Calculated properties

When In3ScO6 in R3 (-0.75% biaxial strain in the (0001) plane) is calculated with MACE-MPA-0+D3(BJ) (machine-learned potential), the volume is 12.6 Å³ per atom.

We ran GGA-PBEsol on Sr2HfTiO6 in P4/mmm, #123 (67% unlike-species pairs, P4/mmm ordering) and found that its volume is 12.8 Å³ per atom.

When Li2TaNbO6 in R-3, #148 (-3% equibiaxial strain in (11-20)) is calculated with PET-MAD-S 1.6 (machine-learned potential), the volume is 10.1 Å³ per atom.

We ran DFT-LDA on SnSi2Ge3 in I-4m2 and found that its volume is 22.6 Å³ per atom.

When ZnTe in P6_3mc, #186 (initial space group P63mc, form 1) is calculated with GGA-PBEsol, the volume is 27.9 Å³ per atom. In the lab, ZnTe (F-43m) shows a volume of 28.08 Å³/atom (diffraction).

We ran TPSS on VTaC2 in R-3m and found that its volume is 10.1 Å³ per atom.

We ran GGA-PBEsol on Sr2ZrRuO6 in P4/mmm (remark: not the ground state) and found that its volume is 13.0 Å³ per atom.

When Ti6ZnSn in P-6m2, #187 (-1% equibiaxial strain in (11-20)) is calculated with PET-OMAD-S (machine-learned potential), the volume is 16.5 Å³ per atom.

We ran AM05 on KNi2Se2 in I4/mmm, #139 (-1% equibiaxial strain in (001)) and found that its volume is 19.4 Å³ per atom. As measured, unstrained KNi2Se2 (I4/mmm) has a volume of 20.49 Å³/atom (diffraction).

When CsRb2MnF5 in P4/mbm, #127 is calculated with PBE+U, the volume is 22.0 Å³ per atom.

We ran r²SCAN on RuNiAl2 in P4/mmm, #123 and found that its volume is 12.6 Å³ per atom.

We ran GGA-PBE on ZrFe6Si6 in Cmmm, #65 (remark: doubtful) and found that its volume is 12.5 Å³ per atom.

We ran DFT-LDA on NiSc in Pm-3m, #221 (+3% equibiaxial strain in (001)) and found that its volume is 15.0 Å³ per atom. When unstrained NiSc (Pm-3m) is measured, the volume is 15.94 Å³/atom (diffraction).

We ran r²SCAN on Ti2IrPdSi4 in Pm, #6 (-3% equibiaxial strain in (001)) and found that its volume is 14.4 Å³ per atom.

When TaCo3 in P3m1, #156 (under an applied pressure of 5 GPa) is calculated with GGA-PBEsol, the volume is 11.5 Å³ per atom. As measured, TaCo3 (Pm-3m) at ambient pressure has a volume of 12.36 Å³/atom (diffraction).

When Al2O3 in R3m (+1.6% uniaxial strain along [0001]) is calculated with PET-MAD-S 1.6+D3(BJ) (machine-learned potential), the volume is 9.1 Å³ per atom. When unstrained Al2O3 (R-3c) is measured, the volume is 8.47 Å³/atom (diffraction).

We ran r²SCAN on HfTi6N7 in I4/mmm, #139 (-1% equibiaxial strain in (001)) and found that its volume is 9.7 Å³ per atom.

When Li3Zn4VO8 in C2/m is calculated with PBE+U, the volume is 9.7 Å³ per atom.

When MgGeN2 in P3m1, #156 (+1% equibiaxial strain in (0001)) is calculated with r²SCAN, the volume is 12.1 Å³ per atom.

We ran TPSS on CsCl-type TiAu and found that its volume is 17.2 Å³ per atom. When TiAu (Pm-3m) is measured, the volume is 17.23 Å³/atom (diffraction).

We ran GGA-PBE on TaNbO5 in P2/m, #10 (under an applied pressure of 20 GPa) and found that its volume is 11.5 Å³ per atom.

When FeAl2F9 in P-3m1 (+2% biaxial strain in the (0001) plane) is calculated with GGA-PBE, the volume is 13.4 Å³ per atom.

When Hg3S2Se in P3m1, #156 is calculated with PET-MAD-S 1.6 (machine-learned potential), the volume is 27.3 Å³ per atom.

We ran r²SCAN on RbO3Cl in R3m, #160 and found that its volume is 17.3 Å³ per atom. Experimentally, it has a volume of 17.51 Å³/atom (diffraction).

We ran r²SCAN on TiPdGe in P4/nmm, #129 and found that its volume is 15.9 Å³ per atom. When TiPdGe (P-62m) is measured, the volume is 15.52 Å³/atom (293 K, diffraction).

We ran GGA-PBEsol on MnFePd6 in Fm-3m (-1.5% biaxial strain in the (001) plane) and found that its volume is 14.0 Å³ per atom.

When Be in P63/mmc (+0.8% biaxial strain in the (0001) plane) is calculated with GGA-PBE, the volume is 7.9 Å³ per atom. When unstrained Be (P63/mmc) is measured, the volume is 8.11 Å³/atom (diffraction).

We ran rev-vdW-DF2 on ZrSn3S8 in Pm and found that its volume is 23.1 Å³ per atom.

When Ni4GeSi3 in R3, #146 (-1.2% equibiaxial strain in (0001)) is calculated with GGA-PBEsol, the volume is 11.5 Å³ per atom.

When Cu2SnHfO4 in Cm, #8 is calculated with DFT-LDA, the volume is 13.0 Å³ per atom.

When Cd7ZnS4Te4 in R3m, #160 is calculated with GGA-PBE, the volume is 29.6 Å³ per atom.

We ran LAK on CuW3 in Fm-3m and found that its volume is 15.4 Å³ per atom.